Simulation summary

We ran HSE06 on Th3AsN3 (R3m) and found that its calculated least direct gap is 1.65 eV and its calculated band gap with spin-orbit coupling is 1.44 eV.

When triclinic Bi4O7 (P-1) is calculated with HSE06, the calculated least direct gap is 2.31 eV and the calculated band gap with spin-orbit coupling is 2.12 eV. Experiment gives it a band gap of 1.89 eV (optical gap quoted from earlier work).

When tetragonal ordered Cd0.5Zn0.5SnAs2 (I-4) is calculated with HSE06, the calculated least direct gap is 0.51 eV.

We ran HSE06 on eitelite Na2Mg(CO3)2 and found that its calculated least direct gap is 6.70 eV.

When hexagonal KSnAs (P63mc) is calculated with HSE06, the calculated least direct gap is 0.86 eV and the calculated band gap with spin-orbit coupling is 0.79 eV. In experiments on it, the band gap is 0.65 eV (powder, diffuse reflectance).

When tetragonal ordered Mg0.75Zn0.25Te (I-42m) is calculated with HSE06, the calculated least direct gap is 2.93 eV and the calculated band gap with spin-orbit coupling is 2.64 eV.

When pyrite-type OsS2 (Pa-3) is calculated with HSE06, the calculated least direct gap is 1.14 eV.

We ran HSE06 on trigonal Tl2SnAs2Se6 (P-3) and found that its calculated least direct gap is 1.35 eV and its calculated band gap with spin-orbit coupling is 1.03 eV. In experiments on it, the band gap is 1.08 eV (powder, diffuse reflectance).

When Bi2O2Te (I4/mmm) is calculated with r2SCAN+rVV10, the calculated least direct gap is 1.46 eV and the calculated band gap with spin-orbit coupling is 0.00 eV.

We ran HSE06 on triclinic La7Ta3W4O30 (P-1) and found that its calculated least direct gap is 4.96 eV and its calculated band gap with spin-orbit coupling is 4.85 eV.

When orthorhombic CdInSbTe (Pmm2) is calculated with HSE06, the calculated least direct gap is 0.62 eV and the calculated band gap with spin-orbit coupling is 0.46 eV.

When rhombohedral PbSnTeSe (R3m) is calculated with HSE06+D3, the calculated least direct gap is 0.34 eV, the density is 7.61 g/cm³ and the energy above competing phases is 29 meV/atom.

When orthorhombic CaBiTaO5 (Pbca) is calculated with HSE06, the calculated least direct gap is 4.38 eV, the calculated band gap with spin-orbit coupling is 4.07 eV, the density is 7.35 g/cm³ and the energy above competing phases is 22 meV/atom.

We ran HSE06 on orthorhombic LiGe2N3 (Cmc21) and found that its calculated least direct gap is 4.38 eV and its calculated band gap with spin-orbit coupling is 4.38 eV. Measurements on it find a band gap of 3.9 eV (powder, diffuse reflectance).

We ran HSE06 on monoclinic BiBO3 (P21/c) and found that its calculated least direct gap is 4.46 eV and its calculated band gap with spin-orbit coupling is 3.87 eV.

When tetragonal BaGe2P2 (P42mc) is calculated with HSE06, the calculated least direct gap is 1.29 eV.